Calculated properties

orthorhombic tridymite (silica) [C222₁, orthorhombic], (001)-plane biaxial strain: -1%
functional: HSE06@PBE
calculated bandgap: 7.44 eV
observed: unstrained SiO2 (amorphous, fused silica): band gap = 9.0 eV (298 K)

Ir₂PtCuAl₈ [C222, orthorhombic], [001] axis strained uniaxially by -1.2%
functional: PBEsol
unit-cell parameter a: 5.250 Å
cell length b: 8.492 Å
c-axis lattice parameter: 8.340 Å
mass per unit volume: 7.672 g cm⁻³
average distance from each atom to its closest neighbor: 2.570 Å
shortest bond length from Pt to its first coordination sphere: 2.581 Å

PbSi3C4 [P3m1]
functional: PBEsol+SOC
calculated lowest direct band-gap energy E_dir: 1.145 eV

CuRuSeTe [R3m, rhombohedral]
functional: PBEsol
mass per unit volume: 8.544 g cm⁻³
average distance from each atom to its closest neighbor: 2.549 Å
unit-cell parameter a: 3.689 Å
c-axis lattice parameter: 18.37 Å
average Ru-site bond length (6 nearest neighbors): 2.598 Å

trigonal selenium
functional: WC
calculated bandgap: 0.40 eV
observed: band gap = 1.8 eV (298 K)

ordered Sc₀.₇₅Ga₀.₂₅N [R3̄m, rhombohedral], (0001)-plane biaxial strain: -1.2%
functional: PBE
volume per atom: 10.9 Å³ per atom

ordered Hf₀.₂Ti₀.₈N [I4/m, tetragonal], [001] axis strained uniaxially by +2%
functional: PBE
average DOS within approximately ±0.2 eV of the Fermi level: 0.437 states/eV per atom
energy difference ΔE with respect to the unstrained lattice: 5.974 meV/atom
axial stress under uniaxial loading (tensile positive): 9.619 GPa

Sc₃InAl₂N₆ [P4mm, tetragonal]
functional: AM05
remark: doubtful
hole conductivity effective mass (directional harmonic mean): 0.348 m_0

ordered BaZr₀.₅Ti₀.₅O₃ [P4/mmm, tetragonal]
functional: PBEsol
calculated bandgap: 2.28 eV
observed: BaZr0.5Ti0.5O3 (alloy, Pm-3m): band gap = 3.3 eV (diffuse reflectance)

Bi7Br3 [C2/m], at 1 GPa
functional: PBEsol
longest Br–neighbour distance in the first coordination sphere: 3.263 Å
ΔV/V: -2.668 %

magnesium metasilicate ilmenite, (0001)-plane biaxial strain: -3%
functional: HSE06
calculated lowest direct band-gap energy E_dir: 8.219 eV
observed: unstrained MgSiO3 (enstatite, Pbca): band gap = 8.8 eV (300 K, normal-incidence specular reflectance)

ordered Ba₀.₅Sr₀.₅Hf₀.₅Zr₀.₅O₃ [R3̄m, rhombohedral], [11̄00] axis strained uniaxially by -2%
functional: PBEsol
volume per atom: 14.1 Å³ per atom

LaNiLi [P6̄2m, hexagonal], [0001] axis strained uniaxially by -2.4%
functional: r²SCAN
average DOS within approximately ±0.2 eV of the Fermi level: 0.593 states/eV per atom

ordered W₀.₅Mo₀.₅SSe [P6̄m2, hexagonal]
functional: PBE+D3(BJ)
hole conductivity effective mass (directional harmonic mean): 0.753 m_0
G_VRH: 45.86 GPa
E_VRH: 109.7 GPa
elastic stiffness constant C11: 218.1 GPa
elastic stiffness constant C12: 45.41 GPa

CdHgZn3S5 [R3m]
functional: r²SCAN
volume per atom: 21.9 Å³ per atom

MnPd₃ [Pm3̄m, cubic], at the lattice parameters of MnNi₃
functional: PBE
average DOS within approximately ±0.2 eV of the Fermi level: 0.962 states/eV per atom
spin polarization P close to the Fermi level: 41.49 %
G_VRH: 157.7 GPa
E_VRH: 432.0 GPa
elastic stiffness constant C11: 659.9 GPa
elastic stiffness constant C12: 500.1 GPa

ordered K₀.₅Li₀.₅NbO₃ [C2, monoclinic], (001)-plane biaxial strain: +0.8%
functional: PBEsol
volume per atom: 14.0 Å³ per atom

InPb₂VO₆ [Amm2, orthorhombic]
functional: LDA
volume per atom: 13.6 Å³ per atom

TiTaRe₂ [Pmmm, orthorhombic], (010)-plane biaxial strain: +2%, cell clamped out of plane
functional: r²SCAN
average DOS within approximately ±0.2 eV of the Fermi level: 0.482 states/eV per atom

ordered Mg₀.₃₇₅Zn₀.₆₂₅O [P3m1, trigonal], P3m1 chemical order, 12% hetero-pairs
functional: PBE
remark: doubtful: it includes the strain energy of another functional's geometry
energy relative to the P3m1 ordering with 38% unlike pairs: 3.322 meV/atom

TaWVP₃ [Cm, monoclinic]
functional: LAK
remark: doubtful: it includes the strain energy of another functional's geometry
E_f: -0.68 eV per atom

SnSiGeO₆ [P2, monoclinic], at 4 GPa
functional: LDA
me*: 0.51 m_0

In₂CS [P3m1, trigonal]
functional: PBE
volume per atom: 21.4 Å³ per atom

CaCdC₂O₆ [R3̄, rhombohedral]
functional: PBEsol
volume per atom: 11.8 Å³ per atom